Computed values

Q: What does MACE-MPA-0+D3(BJ) (machine-learned potential) give for CdI2-type VI$_{2}$ (+1.5% axial strain in the [1$\bar{1}$00] direction)?
A: The cell volume per atom is 32.7 A^3/atom.

Task: estimate the PET-MAD-S 1.6 (machine-learned potential) result for triclinic CdHg$_{5}$S$_{2}$Se$_{4}$ [P1] (under biaxial strain of +0.5% in the (001) plane).
Answer: cell volume per atom 28.5 A^3/atom

Task: estimate the GFN1-xTB (tight binding) result for rhombohedral ordered In$_{0.6}$Al$_{0.4}$P$_{0.8}$Sb$_{0.2}$ [R3m].
Answer: cell volume per atom 25.5 A^3/atom

Q: What does GGA-PBEsol give for rhombohedral Sb$_{3}$As [R$\bar{3}$m]?
A: The cell volume per atom is 28.0 A^3/atom.

Q: What does PET-OMat-S (machine-learned potential) give for In2GaAl2Sb5 [R3m] (at 0.5 GPa)?
A: The cell volume per atom is 32.3 A^3/atom.

Q: What does HSE give for D022 VNi$_{3}$?
A: The cell volume per atom is 10.8 A^3/atom.
As measured, it has a volume of 11.31 Å³/atom (diffraction).

Q: What does r²SCAN give for monoclinic Sc$_{3}$BiAs$_{4}$O$_{16}$ [P2]?
A: The cell volume per atom is 11.3 A^3/atom.

Q: What does r²SCAN give for BiIrTi6 [Pm-3, cubic]?
A: The cell volume per atom is 16.9 A^3/atom.

Task: estimate the SCAN+rVV10 result for hexagonal BiSeI [P6$_{3}$mc].
Answer: cell volume per atom 34.7 A^3/atom
Measurements on BiSeI (Pnma) find a volume of 32.34 Å³/atom (293 K, diffraction).

Task: estimate the r2SCAN+rVV10 result for tetragonal LaCuGe$_{3}$ [I4mm].
Answer: cell volume per atom 19.6 A^3/atom

Task: estimate the GAM result for tetragonal Bi$_{2}$O$_{2}$Se [I4/mmm].
Answer: cell volume per atom 20.2 A^3/atom
Experiment gives it a volume of 18.49 Å³/atom (diffraction).

Task: estimate the GGA-PBEsol result for monoclinic ordered Al$_{0.5}$In$_{0.5}$P$_{0.25}$As$_{0.25}$Sb$_{0.5}$ [Cm].
Answer: cell volume per atom 27.7 A^3/atom

Q: What does MS-B86bl give for trigonal ordered Hg$_{0.25}$Zn$_{0.75}$S$_{0.25}$Te$_{0.75}$ [P3m1]?
A: The cell volume per atom is 28.2 A^3/atom.

Task: estimate the GGA-PBEsol result for orthorhombic Nb$_{3}$Mo$_{3}$Al$_{2}$ [Pmm2].
Answer: cell volume per atom 15.9 A^3/atom

Q: What does GGA-PBEsol give for orthorhombic ordered Ga$_{0.5}$In$_{0.5}$P$_{0.5}$Sb$_{0.5}$ [I2$_{1}$2$_{1}$2$_{1}$]?
A: The cell volume per atom is 26.7 A^3/atom.

Task: estimate the r²SCAN result for tetragonal CuAgHgSiTe$_{4}$ [I$\bar{4}$].
Answer: cell volume per atom 29.7 A^3/atom